Simulation summary

Within SevenNet-0 (machine-learned potential), YSc2InN4 (space group Pmm2) is found to have a volume of 12.8 Å³/atom.
V3GaO8 (space group Cm) (-2.4% uniaxial strain along [010]) was studied in PBEsol+DMFT, where its calculated E_g equals 0.00 eV.
Ag2AlLa3 (space group P-3m1) was studied in PET-OMAD-S (machine-learned potential), where its elastic constant C11 equals 63.49 GPa, its elastic constant C12 equals 58.56 GPa, its elastic constant C13 equals 36.76 GPa, its elastic constant C33 equals 83.19 GPa and its elastic constant C44 equals 3.43 GPa.
Within HSE06, Al5In2Sb7 (space group R3m) is found to have a calculated E_g of 1.42 eV.
Within PBEsol, Lu2S7Zr2 (space group Fd-3m) is found to have a ν_VRH of 0.367, a longitudinal wave speed c_L in a polycrystal of 4.777 km/s, a S-wave velocity of the polycrystalline material of 2.189 km/s and a θ_D from the mean sound velocity of 261.1 K.
Within PET-MAD-S 1.6 (machine-learned potential), Pb2Ru (space group I4/mcm) (at a pressure of 1.5 GPa) (remark: without LO-TO splitting) is found to have a top zone-centre optical mode of 171 1/cm.
MgSeO4 (magnesium selenate) (space group I-4) was studied in PBEsol (remark: doubtful: it relaxed to a cell whose proportions differ from the given one's by over 8%), where its directionally averaged hole effective mass (harmonic mean) equals 6.479 m_e.
Within HSE06, Ag3Ga2Sr (space group P6/mmm) is found to have an enthalpy of formation of -0.24 eV/atom.
Li5PS (space group P4/mmm) (under uniaxial strain of +0.8% in the [001] direction) was studied in PBEsol, where its energy difference ΔE with respect to the unstrained lattice equals 0.166 meV atom⁻¹ and its stress along the uniaxial loading direction (positive for tension) equals 0.479 GPa.
Within r2SCAN, BaLaPd2Sb2 (space group P-3m1) is found to have an intrinsic resistivity at 300 K of 26.1 μΩ cm.
Within rev-vdW-DF2, 1T-TiTe2 (space group P-3m1) is found to have a DOS within ~0.2 eV of E_F of 0.503 states/eV per atom and an average Fermi velocity of 4.099 10⁵ m/s.
Within PET-OMAD-S (machine-learned potential), Ca3MgO (space group Pm-3m) is found to have a Voigt–Reuss–Hill shear modulus of 20.60 GPa, an E_Hill of 53.42 GPa, an elastic constant C11 of 54.48 GPa, an elastic constant C12 of 38.36 GPa, an elastic constant C44 of 37.84 GPa and a ν_VRH of 0.296.
BBr2CsMgO3Zn (space group R3) was studied in r2SCAN (remark: doubtful), where its directionally averaged hole effective mass (harmonic mean) equals 2.446 m_e.
Within PBE0, F6HgPb (space group R-3) (remark: doubtful: it relaxed to a cell whose proportions differ from the given one's by over 8%) is found to have a volume of 18.1 Å³/atom.
S3SeSi4Zr4 (space group I4mm) was studied in HSE06, where its calculated E_g equals 0.00 eV.
Within r2SCAN, FeLa2MgO6 (space group R-3) (remark: doubtful) is found to have a volume of 11.8 Å³/atom.
WZr5 (space group C2/m) was studied in r2SCAN, where its Zr-site bond distance averaged over the first neighbor shell equals 3.257 Å.
Cl6K2S (space group Fm-3m) was studied in WC, where its directionally averaged hole effective mass (harmonic mean) equals 1.913 m_e.
Within r2SCAN+D3(BJ), As3PSn2Zn2 (space group C2) is found to have an enthalpy of formation of -0.25 eV/atom.
H5NaRb4 (space group R-3m) was studied in PET-MAD-S 1.6+D3(BJ) (machine-learned potential) (remark: without LO-TO splitting), where its top zone-centre optical mode equals 801 1/cm.
MgOSc2Y (space group P4/mmm) was studied in vdW-DF-cx, where its DOS within ~0.2 eV of E_F equals 0.669 states/eV per atom.
InAl4SbAs4 (space group R3m) was studied in r2SCAN, where its calculated E_g equals 1.07 eV.
Within r2SCAN+D3(BJ), GeSSe (space group Cmmm) is found to have a volume of 25.9 Å³/atom.
InP (indium phosphide) (biaxially strained by -2.25% in the (110) plane) was studied in TM, where its volume equals 24.7 Å³/atom. Experimentally, unstrained InP (F-43m) has a volume of 25.03 Å³/atom (diffraction).
AlGaIn2N3Sb (space group Pm) was studied in HSE06, where its DOS within ~0.4 eV of E_F equals 0.088 states/eV per atom and its mixing energy relative to In2Ga2N3Sb and In2Al2N3Sb in the Pm structure equals 10.69 meV atom⁻¹.
Within HSE06, B2Co2Hf (space group I4/mmm) (remark: without LO-TO splitting) is found to have a top zone-centre optical mode of 589 1/cm.
As3In4P (space group Cm) was studied in PBEsol, where its volume equals 27.5 Å³/atom.
Within vdW-DF2, tetradymite (Bi2Te2S) (space group R-3m) is found to have a volume of 36.2 Å³/atom. In the lab, it shows a volume of 32.29 Å³/atom (diffraction).
RbAg2RhF6 (space group R-3) was studied in r2SCAN, where its lattice constant a equals 6.276 Å, its unit-cell parameter c equals 14.52 Å, its crystal density equals 5.213 g cm⁻³ and its ⟨d_NN⟩ equals 2.133 Å.
Within PET-OMat-S (machine-learned potential), AlBTi3 (space group Pm-3m) is found to have an enthalpy of formation of -0.40 eV/atom.
Ag3CaGa2 (space group Cmmm) (biaxially strained by +2% in the (001) plane) was studied in PBEsol (remark: without LO-TO splitting), where its top zone-centre optical mode equals 213 1/cm.
ZrIrGe (space group P-6m2) was studied in HSE06, where its calculated E_g equals 0.00 eV. Measurements on ZrIrGe (Pnma) find a band gap of 0 eV (a metal, no gap).